AlB2-type TaB2 in P6/mmm, +1.2% uniaxial strain along [11-20] by r2SCAN -> lowest optical phonon frequency at Γ (imaginary shown as negative) 387.8 1/cm
MgGeTl2In2O8 in No. 8 by r2SCAN (remark: doubtful) -> me* 3.14 m₀
Cs2NaNF6 in No. 225, external pressure of 6 GPa by r2SCAN+D4+SOC -> mean atomic volume 14.1 Å³ per atom
LuPt2Al2 in No. 129, -1% strain applied along the [110] axis by SG4 -> mean atomic volume 17.5 Å³ per atom
Fe3AlSn2 in P6/mmm by PBEsol -> net magnetic moment μ 0.81 Bohr magnetons per atom
SnC2N2Se2 in No. 2, external pressure of 1 GPa by r2SCAN+rVV10 -> maximum distance from Sn to its first-shell neighbors 2.294 Å, (V − V0)/V0 -5.382 %
2H-WS2 in P63/mmc by vdW-DF2 -> Hill-averaged shear modulus GH 29.63 GPa, Hill-averaged Young's modulus 74.39 GPa, elastic modulus C11 193.0 GPa, elastic modulus C12 50.90 GPa, elastic modulus C13 10.75 GPa; vs experimental value: WS2 (P63/mmc): Young's modulus = 302.4 GPa (monolayer)
Cs2SnCl4I2 in No. 139 by r2SCAN -> mean atomic volume 36.7 Å³ per atom
BiSbSe2Te in No. 156, fixed InSbSe2Te cell by rev-vdW-DF2 -> bulk modulus 54 GPa; vs experimental value: BiSbSe2Te (alloy, R-3m): bulk modulus = 46.5 GPa (high-pressure X-ray diffraction)
HfTiZr2Ta4Ge4 in P4mm, +2% uniaxial strain along [100] by PBEsol -> mean atomic volume 17.8 Å³ per atom
C8H8Br4 in No. 14, +2.25% biaxial strain parallel to (001), zero out-of-plane strain by r2SCAN+D3(BJ) (remark: doubtful) -> me* 2.58 m₀
Pd2AsTe in No. 187 by OFR2 -> mean atomic volume 19.3 Å³ per atom
AuAg4CuSn4 in Pm, +0.5% biaxial strain in the (100) plane by PBEsol -> mean atomic volume 20.7 Å³ per atom
cubic ZrO2 in Fm-3m by PBEsol+SOC -> calculated Eg (direct) 3.758 eV; vs experimental value: ZrO2 (monoclinic, P21/c): smallest direct gap = 5.3 eV (electron energy loss spectroscopy)
NbW2AgAl5 in No. 5, under biaxial strain of -1% in the (100) plane by MACE-MPA-0 (machine-learned potential) -> strain-induced change in total energy 0.332 meV per atom, average in-plane stress (σxx + σyy)/2 (tensile > 0) -0.825 GPa
Cs2InCl5 in No. 123, [100] axis strained by +1%, remaining dimensions unchanged by LDA (remark: doubtful) -> hole effective mass (harmonic mean over directions) 1.859 m₀
NbMo2S3Se3 in No. 156 by r2SCAN+D3(BJ) -> mean atomic volume 19.5 Å³ per atom
KAgCl3 in No. 167 by LDA -> average DOS within approximately ±0.2 eV of the Fermi level 0.268 states/eV per atom
InF3 (indium(III) fluoride) in No. 167, fixed IrF3 cell by mBJ (remark: doubtful) -> hole effective mass (harmonic mean over directions) 2.342 m₀
Zr2TaC2 in No. 15 by PBEsol -> bulk modulus 193 GPa
Pd6Mg2B in Fm-3m by LDA (remark: doubtful: it includes the strain energy of another functional's geometry) -> formation energy from the elements -0.62 eV per atom
BaSrHgGe in No. 215 by SevenNet-l3i5 (machine-learned potential) -> mean atomic volume 33.3 Å³ per atom
C8H4N2S2 in No. 14, external pressure of 4.5 GPa by r2SCAN+D3(BJ) -> me* 3.49 m₀
Hf2ZrV3N6 in P-62m by HSE06 -> average DOS within approximately ±0.4 eV of the Fermi level 0.380 states/eV per atom